* tetragonal Pt3Si (I4/mcm, #140): r²SCAN density of states within about 0.4 eV of the Fermi energy 0.344 states/eV per atom, highest Γ-point phonon frequency of the simulation cell 398.7 cm^-1
* trigonal Sb3GaP4 (P3m1, #156): WC electron effective mass 0.45 m₀
* tetragonal Rb2TeO4 (I4/mmm, #139): DFT-LDA directional harmonic mean hole mass ⟨1/mh*⟩⁻¹ 2.265 m₀
* monoclinic ScSb3Se3Te3 (Pm, #6): r2SCAN+rVV10 directional harmonic mean hole mass ⟨1/mh*⟩⁻¹ 0.267 m₀
* stannite ZnCu2SiTe4 (I-42m, #121), +1.2% biaxial strain in the (100) plane: PET-OMat-S+D3(BJ) (machine-learned potential) (remark: without LO-TO splitting) maximum zone-center phonon frequency (no LO-TO splitting) 354 cm^-1
* trigonal Pb2CdSe3 (P-3m1, #164): HISS+SOC volume 26.7 A^3/atom
* rhombohedral Al2GaInN4 (R-3m, #166): revTPSS calculated smallest valence-to-conduction band gap at the same k-point 2.628 eV
* tetragonal Au2Nb3 (I4/mmm, #139), +3% uniaxial strain along [100]: PET-OMat-S (machine-learned potential) volume 18.2 A^3/atom [experiment: unstrained Au2Nb3 (I4/mmm): volume = 17.34 Å³/atom (diffraction)]
* rhombohedral Al7N4Sb3 (R3m, #160): DFT-LDA (remark: doubtful) density of states within about 0.4 eV of the Fermi energy 0.199 states/eV per atom
* trigonal Sn2S2SeTe (P3m1, #156): HSE (remark: doubtful: it includes the strain energy of another functional's geometry) enthalpy of formation -0.28 eV per atom
* monoclinic SnSr2S4 (P2_1/m, #11): DFT-LDA enthalpy of formation -1.57 eV per atom
* V4NiGaC2 (P-6m2): GGA-PBEsol enthalpy of formation -0.48 eV per atom
* tetragonal Rh2FeSc3 (P4/mmm, #123): PBEsol+SOC density of states within about 0.2 eV of the Fermi energy 0.744 states/eV per atom, maximum atom-resolved spin moment 0.234 μB, maximum absolute m_orb over all atomic sites 0.024 μB
* ZnTa2O6 (P42/mnm): DD-r2SCANH calculated energy gap 5.05 eV [experiment: ZnTa2O6 (Pbcn): band gap = 4.36 eV]
* In6N3S2O (C2/m): GGA-PBEsol (remark: without LO-TO splitting) maximum zone-center phonon frequency (no LO-TO splitting) 346 cm^-1
* monoclinic Bi2Ga2Fr2O (C2/m, #12): HSE enthalpy of formation -0.66 eV per atom
* trigonal Zr6CN5 (P-3m1, #164): PET-OMat-S (machine-learned potential) Hill-averaged shear modulus GH 135.0 GPa, Hill Young's modulus EH 339.4 GPa, c11 406.9 GPa, c12 136.3 GPa, c13 156.8 GPa, c33 380.3 GPa
* Cu8Ga (I4/mmm): SG4 volume 11.7 A^3/atom
* monoclinic SnPbZnMgS4 (P2/m, #10), +1.2% uniaxial strain along [010]: r²SCAN (remark: without LO-TO splitting) maximum zone-center phonon frequency (no LO-TO splitting) 267 cm^-1
* orthorhombic AgNaTe (Cmme, #67): PBEsol+D3(BJ) (remark: doubtful: it relaxed to a cell whose proportions differ from the given one's by over 8%) directional harmonic mean hole mass ⟨1/mh*⟩⁻¹ 1.365 m₀
* hexagonal NbCsS2 (P-6m2, #187): MGGAC directional harmonic mean hole mass ⟨1/mh*⟩⁻¹ 0.522 m₀
* rock-salt InAs (Fm-3m): GGA-PBEsol density of states within about 0.4 eV of the Fermi energy 0.509 states/eV per atom, highest Γ-point phonon frequency of the simulation cell 173.6 cm^-1
* CdZrGeO5 (C2/c): HSE calculated smallest valence-to-conduction band gap at the same k-point 4.577 eV
* tetragonal Au5AgPt2 (I4/mmm, #139), -3% uniaxial strain along [110]: r²SCAN cell parameter a 5.741 Å, lattice parameter c 8.173 Å, D_calc 18.30 g/cm³, average nearest-neighbour interatomic distance 2.849 Å, shortest Ag–neighbor distance in the first coordination shell 2.849 Å, d_max from Ag to its first coordination shell 2.911 Å